Computed values

## Al13Ta2Hf2NaSi (P4/nmm, no. 129)
r2SCAN results
formation energy per atom: -0.35 eV atom⁻¹

## La2HfN3 (C2/m)
r2SCAN results
formation energy per atom: -1.65 eV atom⁻¹

## Cu2Y2O5 (Pnma, no. 62)
HSE06 results
formation energy per atom: -2.35 eV atom⁻¹
experiment: Cu2Y2O5 (Pna21): formation enthalpy = -2210 kJ/mol (powder, 298.15 K)

## TcLi47O23N (Pm, no. 6)
r2SCAN results
formation energy per atom: -1.74 eV atom⁻¹

## In3AsSe3 (Pm, no. 6)
r2SCAN+rVV10 results
formation energy per atom: -0.57 eV atom⁻¹

## orthorhombic MgSiN2
LDA results
formation energy per atom: -1.49 eV atom⁻¹

## Ga4As2O9 (Pbam, no. 55)
r2SCAN+rVV10 results
formation energy per atom: -1.85 eV atom⁻¹

## Nb4Sc4Ba7KO24 (P-43m, no. 215)
r2SCAN results
formation energy per atom: -3.31 eV atom⁻¹

## HfCu6O8 (Fm-3m, no. 225)
r2SCAN+U results
formation energy per atom: -1.37 eV atom⁻¹

## ZnTiGe (I4/mmm, no. 139)
r2SCAN results
formation energy per atom: -0.41 eV atom⁻¹

## RuNi4La (Cmmm, no. 65)
r2SCAN results
formation energy per atom: -0.16 eV atom⁻¹

## SnMgLi2Se4 (P21, no. 4)
r2SCAN+rVV10 results
formation energy per atom: -1.08 eV atom⁻¹